DFT results

According to WC, tetragonal Al2BP3 in I-4m2 has a calculated band gap of 0.74 eV.

At the r²SCAN level, orthorhombic Mg3Rh2Au in Cmmm shows a calculated band gap of 0.00 eV.

At the HSE level, Hg4Se3Te in R3m (-1.2% biaxial strain in the (11-20) plane) shows a mean atomic volume of 30.5 Å^3/atom.

At the PET-OMAD-S (machine-learned potential) level, tetragonal Rh2PdAuNi4Ge4 in I4mm (-0.8% isotropic strain within the (001) plane) shows a frequency of the lowest Γ-point optical mode (negative values denote imaginary frequencies) of 64.24 cm⁻¹.

According to r²SCAN, tetragonal silicon disulfide has a cell parameter a of 5.554 Å, a lattice constant c of 8.696 Å, a density of 2.283 g/cm³, an average nearest-neighbor distance of 2.138 Å, a shortest S nearest-neighbour distance of 2.138 Å and a longest S–neighbour distance in the first coordination sphere of 2.138 Å. Measurements on it find a = 5.42, c = 8.718 Å (diffraction). Measurements on SiS2 (orthorhombic, Ibam) find a density of 2.04 g/cm³.

At the r²SCAN level, orthorhombic V2Mo in Fmmm shows an e-ph coupling constant of 0.572 and an electron MFP at 300 K of 5.102 nm.

At the GGA-PBEsol level, Mg4ZnO5 in R3m shows a modulus of rigidity (Hill average) of 44.30 GPa, an aggregate Young's modulus Y (VRH) of 118.8 GPa, an elastic tensor component C11 of 207.8 GPa, an elastic tensor component C12 of 92.85 GPa and an elastic tensor component C13 of 72.80 GPa.

According to r²SCAN, orthorhombic SnSi7 in Amm2 has a mean atomic volume of 21.8 Å^3/atom.

According to GGA-PBEsol, tetragonal CaNiPN in P4/nmm has a mean atomic volume of 13.2 Å^3/atom.

According to GGA-PBEsol, trigonal In2GaNSb2 in P3m1 has a formation energy of 0.20 eV/atom.

According to MACE-MPA-0 (machine-learned potential), trigonal BaScZn2Ge2 in P-3m1 has an elastic tensor component C44 of 37.67 GPa, a Poisson's ratio (Voigt–Reuss–Hill average) of 0.246, a longitudinal sound speed in the polycrystalline material of 4.092 km s⁻¹, an aggregate shear-wave velocity V_S of 2.376 km s⁻¹ and a Debye temperature derived from elastic moduli of 278.6 K.

According to RPA@r²SCAN, rhombohedral molybdenum triboride in R-3m has a formation energy of -0.30 eV/atom.

At the DFT-LDA level, tetragonal CdYSn2 in P4/mmm shows a DOS near E_F (about ±0.2 eV) of 0.413 states/eV per atom and a mean Fermi velocity ⟨v_F⟩ of 7.391 10⁵ m/s.

At the SevenNet-0 (machine-learned potential) level, monoclinic In3GaS4Te2 in Cm shows a frequency of the lowest Γ-point optical mode (negative values denote imaginary frequencies) of 15.01 cm⁻¹.

According to SevenNet-l3i5 (machine-learned potential), orthorhombic Ru2CuAl3 in Cmmm (remark: without LO-TO splitting) has a maximum zone-center phonon frequency (no LO-TO splitting) of 330 cm⁻¹.

At the HSE06+BSE level, monoclinic GeSiN2O in Cm (+0.5% isotropic strain within the (001) plane) shows a binding energy E_b of the lowest-energy direct exciton of 0.517 eV, a lowest bright exciton energy of 4.975 eV and a real part of the complex refractive index at 589 nm with excitonic effects of 1.997.

At the HISS level, tetragonal Hf2PdIn in P4/mmm shows a DOS near E_F (about ±0.2 eV) of 0.584 states/eV per atom, a mean Fermi velocity ⟨v_F⟩ of 4.491 10⁵ m/s, a modulus of rigidity (Hill average) of 38.69 GPa, an aggregate Young's modulus Y (VRH) of 105.1 GPa, an elastic tensor component C11 of 145.4 GPa and an elastic tensor component C12 of 109.5 GPa.

At the BEEF-vdW level, rhombohedral CdSnAsSb in R3m shows a DOS near E_F (about ±0.2 eV) of 0.082 states/eV per atom.

At the GGA-PBEsol level, RbNaCd2P2 in P4mm shows a formation energy of -0.30 eV/atom.

According to SevenNet-l3i5 (machine-learned potential), tetragonal hafnium germanate in I41/amd has a modulus of rigidity (Hill average) of 87.78 GPa, an aggregate Young's modulus Y (VRH) of 230.2 GPa, an elastic tensor component C11 of 360.3 GPa, an elastic tensor component C12 of 77.91 GPa, an elastic tensor component C13 of 134.7 GPa and an elastic tensor component C33 of 433.7 GPa.

According to HSE, monoclinic K2CdGeS4 in C2 has a bulk modulus of 26 GPa.

According to GGA-PBEsol, rhombohedral RaSrBiAsO6 in R3 has an effective mass of electrons of 0.34 m_0.

According to r²SCAN, tetragonal CuAl3P2Se2 in P-4m2 has a Debye temperature derived from elastic moduli of 394.3 K.

According to GGA-PBEsol, tetragonal Au2AgSn in P4/mmm has a formation energy of -0.10 eV/atom.

At the r²SCAN level, monoclinic Li2AlGaI8 in C2 (uniaxially strained by -0.75% along [001]) shows a calculated E_g^dir of 3.149 eV.

According to SevenNet-l3i5+D3(BJ) (machine-learned potential), monoclinic Cd6Se3STe2 in C2 has a bulk modulus of 47 GPa.

At the GGA-PBEsol level, tetragonal Ag2AuTlTiSe4 in P-42m shows a formation energy of -0.42 eV/atom.

According to r²SCAN, MgScIrNi in F-43m has a DOS near E_F (about ±0.2 eV) of 0.357 states/eV per atom, a mean Fermi velocity ⟨v_F⟩ of 4.219 10⁵ m/s, a free-carrier plasma energy averaged over all directions of 3.636 eV and a direction-averaged ρλ of 20.90 10⁻¹⁶ Ω m².

At the r²SCAN level, trigonal RbLiSnCl6 in P312 (P = 4 GPa) shows a volumetric strain of -16.64 %.

At the r²SCAN+D3(BJ) level, SrMgAsI in R-3m shows an effective mass of electrons of 0.42 m_0.

At the GGA-PBEsol level, monoclinic Ti2Zr2N3 in C2/m (with the lattice vectors of Ti2V2N3) shows a bulk resistivity at room temperature of 17.9 μΩ cm.

At the r²SCAN+SOC level, BaCuAlSi2 in I-4m2 shows a DOS near E_F (about ±0.2 eV) of 0.207 states/eV per atom.